GGA-PBEsol predicts that rhombohedral ordered Ge1.5Si1.5N4 [#146] (-3.6% uniaxial deformation along [0001]) has a unit cell dimension a of 9.443 Å, a lattice constant c of 5.549 Å, a D_calc of 4.815 g cm⁻³, a nearest-neighbor distance averaged over all atoms of 1.756 Å, a shortest Ge–neighbor distance in the first coordination shell of 1.808 Å and a d_max from Ge to its first coordination shell of 1.839 Å.
GGA-PBE predicts that cubic ordered Mg0.5Cd0.5Co2O4 [#216] has a unit cell dimension a of 8.314 Å, a D_calc of 5.785 g cm⁻³, a nearest-neighbor distance averaged over all atoms of 1.951 Å, a shortest Mg–neighbor distance in the first coordination shell of 2.017 Å and a d_max from Mg to its first coordination shell of 2.017 Å.
PBE+U gives TiMn3Ag2O8 [Cmc21] a unit cell dimension a of 5.869 Å, a b-axis lattice constant of 11.62 Å and a lattice constant c of 9.994 Å.
PBE+U gives monoclinic CaCr2F10 [#5] a unit cell dimension a of 9.044 Å, a b-axis lattice constant of 6.550 Å, a lattice constant c of 7.572 Å and a lattice angle β of the conventional cell of 115.3 degrees.
PBE+U gives trigonal Ba3Sr2V4O15 [#164] a unit cell dimension a of 5.597 Å and a lattice constant c of 11.58 Å.
GGA-PBEsol predicts that orthorhombic ordered Hf0.25Zr0.25Ti0.5N [#47] (+1.6% (010) biaxial strain) has a unit cell dimension a of 3.158 Å, a b-axis lattice constant of 4.350 Å, a lattice constant c of 6.320 Å, a D_calc of 8.061 g cm⁻³, a nearest-neighbor distance averaged over all atoms of 2.175 Å and a shortest Zr–neighbor distance in the first coordination shell of 2.175 Å.
PBE+U gives cubic Sr4V3RuO12 [#229] a unit cell dimension a of 7.835 Å.
Experimentally, unstrained Li13Sn5 (P-3m1) has a density of 3.46 g/cm³. Experimentally, unstrained Li13Sn5 (trigonal, P-3m1) has a = 4.7, c = 17.12 Å. r²SCAN gives Li13Sn5 [P-3m1] (-0.8% uniaxial strain along [1-100]) a unit cell dimension a of 4.661 Å, a lattice constant c of 17.03 Å, a D_calc of 3.525 g cm⁻³, a nearest-neighbor distance averaged over all atoms of 2.796 Å, a shortest Li–neighbor distance in the first coordination shell of 2.763 Å and a d_max from Li to its first coordination shell of 3.396 Å.
GGA-PBE gives orthorhombic Co2HfSiGe [#57] a unit cell dimension a of 7.471 Å, a b-axis lattice constant of 6.987 Å and a lattice constant c of 5.196 Å.
GGA-PBE predicts that Mn2FeNi [P2/m] (remark: doubtful) has a unit cell dimension a of 4.367 Å, a b-axis lattice constant of 2.525 Å, a lattice constant c of 4.378 Å, a D_calc of 8.216 g cm⁻³, a nearest-neighbor distance averaged over all atoms of 2.506 Å and a lattice angle β of the conventional cell of 110.1 degrees.
Experimentally, NbN (Fm-3m) has a = 4.41 Å (NaCl type (B1)) and a density of 8.43 g/cm³ (B1 (NaCl)). GGA-PBEsol predicts that rock-salt NbN has a unit cell dimension a of 4.371 Å, a D_calc of 8.501 g cm⁻³ and a nearest-neighbor distance averaged over all atoms of 2.186 Å.
GGA-PBEsol predicts that orthorhombic NbVN2 [#25] (-1% uniaxial deformation along [100]) has a unit cell dimension a of 2.813 Å, a b-axis lattice constant of 5.497 Å, a lattice constant c of 9.836 Å, a D_calc of 7.503 g cm⁻³, a nearest-neighbor distance averaged over all atoms of 2.099 Å and a shortest Nb–neighbor distance in the first coordination shell of 2.137 Å.
GGA-PBEsol gives trigonal TiSi3O8 [#156] (P3m1 configuration, 50% heteroatomic pairs) a unit cell dimension a of 5.377 Å, a lattice constant c of 8.968 Å, a D_calc of 1.924 g cm⁻³ and a nearest-neighbor distance averaged over all atoms of 1.628 Å.
GGA-PBEsol predicts that TaNb2CN2 [P-6m2] has a unit cell dimension a of 2.962 Å, a lattice constant c of 8.560 Å, a D_calc of 10.39 g cm⁻³ and a nearest-neighbor distance averaged over all atoms of 2.211 Å.
PBE+D3(BJ) gives trigonal NbWTa2Se8 [#156] (at 6 GPa) a unit cell dimension a of 3.316 Å, a lattice constant c of 24.16 Å, a D_calc of 9.167 g cm⁻³, a nearest-neighbor distance averaged over all atoms of 2.554 Å and an average nearest-neighbor distance at the 6-coordinate Ta site of 2.562 Å.
As measured, unstrained TaN (hexagonal, P-62m) has a density of 14.36 g/cm³ (theoretical density). As measured, unstrained TaN (ε, hexagonal, P-62m) has a = 5.191, c = 2.906 Å. GGA-PBEsol gives ε-TaN [#189] (-2% (0001) biaxial strain) a unit cell dimension a of 5.081 Å, a lattice constant c of 2.929 Å, a D_calc of 14.84 g cm⁻³, a nearest-neighbor distance averaged over all atoms of 2.055 Å, a shortest N–neighbor distance in the first coordination shell of 2.014 Å and a d_max from N to its first coordination shell of 2.138 Å.
GGA-PBE gives rhombohedral ordered Na0.5Li0.5NbO3 [#146] a unit cell dimension a of 5.323 Å, a lattice constant c of 15.10 Å, a D_calc of 4.191 g cm⁻³ and a nearest-neighbor distance averaged over all atoms of 1.972 Å.
PBE+U predicts that monoclinic SbFe7O12 [#8] has a unit cell dimension a of 10.62 Å, a b-axis lattice constant of 7.610 Å, a lattice constant c of 7.568 Å and a lattice angle β of the conventional cell of 134.3 degrees.
rVV10 predicts that ScB3N4 [Imm2] (at 3 GPa) has a unit cell dimension a of 2.662 Å, a b-axis lattice constant of 11.18 Å, a lattice constant c of 5.137 Å, a D_calc of 2.898 g cm⁻³, a nearest-neighbor distance averaged over all atoms of 1.525 Å and an average nearest-neighbor distance at the 3-coordinate Sc site of 1.859 Å.
GGA-PBE predicts that monoclinic ordered Cd0.5Zn0.5O [#8] (+0.75% (001) biaxial strain) has a unit cell dimension a of 12.74 Å, a b-axis lattice constant of 3.470 Å, a lattice constant c of 8.223 Å, a D_calc of 5.936 g cm⁻³, a nearest-neighbor distance averaged over all atoms of 2.075 Å and a shortest O–neighbor distance in the first coordination shell of 2.006 Å.
GGA-PBEsol predicts that Sc6InN7 [R-3m] (at 6 GPa) has a unit cell dimension a of 3.160 Å, a lattice constant c of 53.84 Å, a D_calc of 5.164 g cm⁻³ and a nearest-neighbor distance averaged over all atoms of 2.222 Å.
GGA-PBEsol gives cubic TiPdZn2 [#225] a unit cell dimension a of 6.078 Å, a D_calc of 8.431 g cm⁻³ and a nearest-neighbor distance averaged over all atoms of 2.632 Å.
GGA-PBEsol gives orthorhombic CoNiAl2 [#65] (-0.5% (001) biaxial strain) a unit cell dimension a of 5.674 Å, a b-axis lattice constant of 11.42 Å, a lattice constant c of 2.830 Å, a D_calc of 6.215 g cm⁻³, a nearest-neighbor distance averaged over all atoms of 2.455 Å and a shortest Al–neighbor distance in the first coordination shell of 2.450 Å.
GGA-PBEsol gives rhombohedral InCo3BiS2 [#166] (+1.5% (0001) biaxial strain) a unit cell dimension a of 5.428 Å, a lattice constant c of 13.12 Å, a D_calc of 8.405 g cm⁻³, a nearest-neighbor distance averaged over all atoms of 2.307 Å, a shortest In–neighbor distance in the first coordination shell of 2.690 Å and a d_max from In to its first coordination shell of 2.690 Å.
In the lab, unstrained HfO2 (phase not stated) shows a density of 10.108 g/cm³ (X-ray diffraction). GGA-PBEsol gives rutile HfO2 (+1.6% (001) biaxial strain) a unit cell dimension a of 4.888 Å, a lattice constant c of 3.167 Å, a D_calc of 9.238 g cm⁻³, a nearest-neighbor distance averaged over all atoms of 2.081 Å, a shortest O–neighbor distance in the first coordination shell of 2.081 Å and a d_max from O to its first coordination shell of 2.106 Å.
GGA-PBEsol predicts that BaPI [Cc] (-1.2% biaxial strain in the (100) plane) has a unit cell dimension a of 9.997 Å, a b-axis lattice constant of 4.874 Å, a lattice constant c of 9.300 Å, a D_calc of 4.734 g cm⁻³, a nearest-neighbor distance averaged over all atoms of 2.849 Å and a shortest Ba–neighbor distance in the first coordination shell of 3.304 Å.
GGA-PBE predicts that tetragonal TbMn4Co5Ge4 [#140] has a unit cell dimension a of 8.029 Å and a lattice constant c of 11.74 Å.
In experiments on Mo6AgS8 (R-3), a = 9.31, c = 10.82 Å (powder, diffraction). GGA-PBE predicts that Mo6AgS8 [R-3] has a unit cell dimension a of 9.420 Å, a lattice constant c of 10.83 Å, a D_calc of 5.628 g cm⁻³ and a nearest-neighbor distance averaged over all atoms of 2.423 Å.
GGA-PBE predicts that orthorhombic BaMnPbBi [#44] (+3.6% uniaxial deformation along [001]) has a unit cell dimension a of 4.504 Å, a b-axis lattice constant of 4.602 Å, a lattice constant c of 25.79 Å, a D_calc of 7.561 g cm⁻³, a nearest-neighbor distance averaged over all atoms of 3.128 Å and a shortest Ba–neighbor distance in the first coordination shell of 3.574 Å.
LDA predicts that monoclinic ordered Si0.5Ge0.5 [#8] (+3% uniaxial deformation along [100]) has a unit cell dimension a of 14.91 Å, a b-axis lattice constant of 3.872 Å, a lattice constant c of 9.199 Å, a D_calc of 3.934 g cm⁻³, a nearest-neighbor distance averaged over all atoms of 2.375 Å and a shortest Si–neighbor distance in the first coordination shell of 2.331 Å.
PBE+D3(BJ) gives tetragonal CaSe2 [#139] (+2% uniaxial deformation along [001]) a unit cell dimension a of 3.903 Å, a lattice constant c of 10.10 Å, a D_calc of 4.275 g cm⁻³, a nearest-neighbor distance averaged over all atoms of 2.648 Å, a shortest Se–neighbor distance in the first coordination shell of 2.462 Å and a d_max from Se to its first coordination shell of 2.462 Å.
r²SCAN predicts that Mg4ZnCdO6 [Pm] (+0.5% biaxial strain in the (001) plane) has a unit cell dimension a of 5.314 Å, a b-axis lattice constant of 3.057 Å, a lattice constant c of 7.467 Å, a D_calc of 5.079 g cm⁻³, a nearest-neighbor distance averaged over all atoms of 2.118 Å and a shortest Mg–neighbor distance in the first coordination shell of 2.073 Å.